First-principles data

* trigonal HfZr2S5Se [P3m1]: PBE+D3(BJ) unit-cell edge length a 3.640 Å, unit-cell edge length c 17.36 Å, ρ 5.003 g/cm³, avg. NN distance rNN 2.564 Å, shortest Hf–X distance (X in the first shell) 2.544 Å, maximum first-shell Hf–neighbour separation r_max 2.545 Å
* tetragonal SrPd2As2 [I4/mmm], +3% biaxial strain in the (001) plane: r²SCAN unit-cell edge length a 4.527 Å, unit-cell edge length c 10.02 Å, ρ 7.284 g/cm³, avg. NN distance rNN 2.726 Å, shortest As–X distance (X in the first shell) 2.553 Å, maximum first-shell As–neighbour separation r_max 2.575 Å; vs experiment: unstrained SrPd2As2 (ThCr2Si2-type, collapsed tetragonal, I4/mmm): a = 4.376, c = 10.167 Å (powder XRD)
* monoclinic Ge4SSeTe2 [Pm], Pm order with 17% unlike pairs: rev-vdW-DF2 unit-cell edge length a 4.516 Å, b 3.997 Å, unit-cell edge length c 11.11 Å, ρ 5.440 g/cm³, avg. NN distance rNN 2.631 Å
* monoclinic WReS4 [Cm], -1.5% biaxial strain in the (100) plane: r2SCAN+D3(BJ) unit-cell edge length a 12.57 Å, b 3.115 Å, unit-cell edge length c 5.418 Å, ρ 7.883 g/cm³, avg. NN distance rNN 2.382 Å, shortest W–X distance (X in the first shell) 2.394 Å
* hexagonal Mn2SSe [P-6m2], -1% uniaxial strain along [1-100]: GGA-PBEsol unit-cell edge length a 3.488 Å, unit-cell edge length c 5.949 Å, ρ 5.824 g/cm³, avg. NN distance rNN 2.472 Å, shortest Se–X distance (X in the first shell) 2.563 Å, maximum first-shell Se–neighbour separation r_max 2.571 Å
* rhombohedral ErTaO2S2 [R-3m]: GGA-PBEsol unit-cell edge length a 4.410 Å, unit-cell edge length c 16.05 Å, ρ 8.187 g/cm³, avg. NN distance rNN 2.263 Å
* NiCuAl [Cm], +2.4% uniaxial strain along [001]: GGA-PBE unit-cell edge length a 10.38 Å, b 2.775 Å, unit-cell edge length c 5.327 Å, ρ 6.656 g/cm³, avg. NN distance rNN 2.474 Å, shortest Ni–X distance (X in the first shell) 2.434 Å
* AuCuSn8 [C222], +2% uniaxial strain along [100]: GGA-PBEsol unit-cell edge length a 6.564 Å, b 11.49 Å, unit-cell edge length c 6.424 Å, ρ 8.292 g/cm³, avg. NN distance rNN 2.777 Å, shortest Au–X distance (X in the first shell) 2.854 Å
* orthorhombic copper(II) selenide (CuSe) [Cmcm], -0.8% biaxial strain in the (001) plane: GGA-PBEsol unit-cell edge length a 3.832 Å, b 6.952 Å, unit-cell edge length c 16.89 Å, ρ 6.312 g/cm³, avg. NN distance rNN 2.325 Å, shortest Se–X distance (X in the first shell) 2.252 Å; vs experiment: unstrained CuSe (klockmannite (α), P63/mmc): density = 5.99 g/cm³
* rhombohedral PbSi3CGe3 [R3m]: r²SCAN unit-cell edge length a 7.621 Å, unit-cell edge length c 9.570 Å, ρ 5.395 g/cm³, avg. NN distance rNN 2.200 Å, shortest Si–X distance (X in the first shell) 2.013 Å, maximum first-shell Si–neighbour separation r_max 2.013 Å
* orthorhombic strontium zirconate [Pnma], +1.5% biaxial strain in the (001) plane: GGA-PBEsol unit-cell edge length a 5.903 Å, b 8.285 Å, unit-cell edge length c 5.687 Å, ρ 5.417 g/cm³, avg. NN distance rNN 2.182 Å, shortest O–X distance (X in the first shell) 2.095 Å; vs experiment: SrZrO3 (perovskite, Pnma): a = 4.1 Å (on the paper's own axes); unstrained SrZrO3 (Pnma): density = 5.48 g/cm³
* VMoC2 [P4/mmm], +0.75% biaxial strain in the (110) plane: GGA-PBE unit-cell edge length a 3.033 Å, unit-cell edge length c 4.299 Å, ρ 7.178 g/cm³, avg. NN distance rNN 2.133 Å, shortest C–X distance (X in the first shell) 2.133 Å, maximum first-shell C–neighbour separation r_max 2.156 Å
* trigonal InAlSb2 [P3m1], -0.5% biaxial strain in the (0001) plane: GGA-PBEsol unit-cell edge length a 4.447 Å, unit-cell edge length c 7.382 Å, ρ 5.060 g/cm³, avg. NN distance rNN 2.706 Å, shortest Sb–X distance (X in the first shell) 2.673 Å, maximum first-shell Sb–neighbour separation r_max 2.820 Å
* tetragonal BaPbAl4Te8 [P422]: GGA-PBE unit-cell edge length a 8.461 Å, unit-cell edge length c 6.751 Å, ρ 5.061 g/cm³, avg. NN distance rNN 2.782 Å, shortest Al–X distance (X in the first shell) 2.651 Å, maximum first-shell Al–neighbour separation r_max 2.665 Å
* orthorhombic In8PAs6Sb [Pmm2]: GGA-PBEsol unit-cell edge length a 8.656 Å, b 8.673 Å, unit-cell edge length c 6.103 Å, ρ 5.512 g/cm³, avg. NN distance rNN 2.624 Å
* tetragonal strontium magnesium tungstate (Sr2MgWO6) [I4/m], -1.2% biaxial strain in the (001) plane: GGA-PBE unit-cell edge length a 5.559 Å, unit-cell edge length c 8.131 Å, ρ 6.335 g/cm³, avg. NN distance rNN 2.083 Å, shortest W–X distance (X in the first shell) 1.930 Å, maximum first-shell W–neighbour separation r_max 1.950 Å; vs experiment: unstrained Sr2MgWO6 (I4/m): a = 5.588, c = 7.949 Å (295 K, X-ray diffraction)
* CoNi3Ge2Si2 [P4mm]: GGA-PBEsol unit-cell edge length a 4.481 Å, unit-cell edge length c 4.756 Å, ρ 7.590 g/cm³, avg. NN distance rNN 2.351 Å
* WVO4 [Pmma], +1% uniaxial strain along [100]: GGA-PBE unit-cell edge length a 5.866 Å, b 3.947 Å, unit-cell edge length c 9.073 Å, ρ 4.723 g/cm³, avg. NN distance rNN 1.872 Å, shortest W–X distance (X in the first shell) 1.883 Å
* rhombohedral Li4Ni3TeO8 [R-3m]: PBE+U unit-cell edge length a 6.028 Å, unit-cell edge length c 14.53 Å
* CoNiSi4 [P4/mmm]: r²SCAN unit-cell edge length a 3.772 Å, unit-cell edge length c 5.326 Å, ρ 5.041 g/cm³, avg. NN distance rNN 2.300 Å
* monoclinic HfSn3S8 [C2/m], +1% biaxial strain in the (100) plane: r2SCAN+D3(BJ) unit-cell edge length a 13.36 Å, b 3.681 Å, unit-cell edge length c 12.82 Å, ρ 4.718 g/cm³, avg. NN distance rNN 2.564 Å, shortest S–X distance (X in the first shell) 2.549 Å
* monoclinic SnPtS4 [C2/m], +2% biaxial strain in the (100) plane: PBE+D3(BJ) unit-cell edge length a 12.26 Å, b 3.687 Å, unit-cell edge length c 6.381 Å, ρ 5.928 g/cm³, avg. NN distance rNN 2.438 Å, shortest S–X distance (X in the first shell) 2.398 Å
* orthorhombic CrNbS4 [Cmmm], no spin: GGA-PBEsol unit-cell edge length a 8.126 Å, b 8.138 Å, unit-cell edge length c 3.192 Å, ρ 4.298 g/cm³, avg. NN distance rNN 2.290 Å
* tetragonal Cs3RbV2F12 [P-4m2]: PBE+U unit-cell edge length a 6.390 Å, unit-cell edge length c 9.253 Å
* Ruddlesden-Popper Sr2TiO4 [I4/mmm], at 15 GPa: GGA-PBEsol unit-cell edge length a 3.763 Å, unit-cell edge length c 12.16 Å, ρ 5.536 g/cm³, avg. NN distance rNN 2.037 Å, shortest O–X distance (X in the first shell) 1.881 Å, maximum first-shell O–neighbour separation r_max 1.957 Å; vs experiment: Sr2TiO4 (I4/mmm) at ambient pressure: density = 4.7 g/cm³; Sr2TiO4 (Ruddlesden-Popper, I4/mmm) at ambient pressure: a = 3.89, c = 12.7 Å
* beta-strontium disilicide [I41/amd], +1.2% uniaxial strain along [001]: r²SCAN unit-cell edge length a 4.434 Å, unit-cell edge length c 13.98 Å, ρ 3.474 g/cm³, avg. NN distance rNN 2.625 Å, shortest Si–X distance (X in the first shell) 2.329 Å, maximum first-shell Si–neighbour separation r_max 2.506 Å; vs experiment: SrSi2 (α-ThSi2 type, I41/amd): a = 4.438, c = 13.83 Å (high-pressure high-temperature synthesised form, X-ray diffraction), density = 3.51 g/cm³ (high-pressure high-temperature synthesised form, X-ray diffraction)
* thortveitite-type indium disilicate, +1.5% biaxial strain in the (100) plane: LDA unit-cell edge length a 6.489 Å, b 8.688 Å, unit-cell edge length c 4.775 Å, ρ 5.040 g/cm³, avg. NN distance rNN 1.722 Å, shortest In–X distance (X in the first shell) 2.106 Å; vs experiment: In2Si2O7 (C2/m): a = 6.626, b = 8.604, c = 4.707 Å (single crystal, 300 K, single-crystal X-ray diffraction, on the paper's own axes); unstrained In2Si2O7 (C2/m): density = 5112 kg/m³
* Li2PbSn [P4/mmm], +1.5% uniaxial strain along [110]: GGA-PBE unit-cell edge length a 4.995 Å, unit-cell edge length c 3.489 Å, ρ 6.484 g/cm³, avg. NN distance rNN 3.046 Å, shortest Pb–X distance (X in the first shell) 3.046 Å, maximum first-shell Pb–neighbour separation r_max 3.046 Å
* monoclinic RuCo4Ni2 [Cm], +1.6% biaxial strain in the (010) plane: GGA-PBEsol unit-cell edge length a 10.99 Å, b 2.458 Å, unit-cell edge length c 6.187 Å, ρ 9.729 g/cm³, avg. NN distance rNN 2.449 Å, shortest Ru–X distance (X in the first shell) 2.458 Å
* MnP-type CrP [Pnma], -4.5% biaxial strain in the (100) plane: GGA-PBE unit-cell edge length a 5.530 Å, b 2.925 Å, unit-cell edge length c 5.675 Å, ρ 6.003 g/cm³, avg. NN distance rNN 2.300 Å, shortest Cr–X distance (X in the first shell) 2.300 Å; vs experiment: CrP (Pnma): a = 5.36, b = 3.11, c = 6.02 Å (on the paper's own axes); unstrained CrP (Pnma): density = 5.49 g/cm³ (theoretical density)
* hexagonal manganese bismuth (MnBi) [P63/mmc], at 6 GPa: GGA-PBEsol unit-cell edge length a 4.115 Å, unit-cell edge length c 5.476 Å, ρ 10.91 g/cm³, avg. NN distance rNN 2.740 Å, shortest Bi–X distance (X in the first shell) 2.742 Å, maximum first-shell Bi–neighbour separation r_max 2.742 Å; vs experiment: MnBi (LTP (low-temperature phase), hexagonal, P63/mmc) at ambient pressure: a = 4.285, c = 6.123 Å (polycrystal, 298 K, annealed melt-spun ribbon, XRD Rietveld refinement); MnBi (hexagonal, P63/mmc) at ambient pressure: density = 8.8 g/cm³
* orthorhombic aluminum tantalate (AlTaO4) [Cmc21], -1.5% biaxial strain in the (001) plane: GGA-PBEsol unit-cell edge length a 3.564 Å, b 15.70 Å, unit-cell edge length c 5.028 Å, ρ 6.422 g/cm³, avg. NN distance rNN 1.830 Å, shortest Ta–X distance (X in the first shell) 1.813 Å; vs experiment: unstrained AlTaO4 (alumotantite, Pbcn): density = 7.47 g/cm³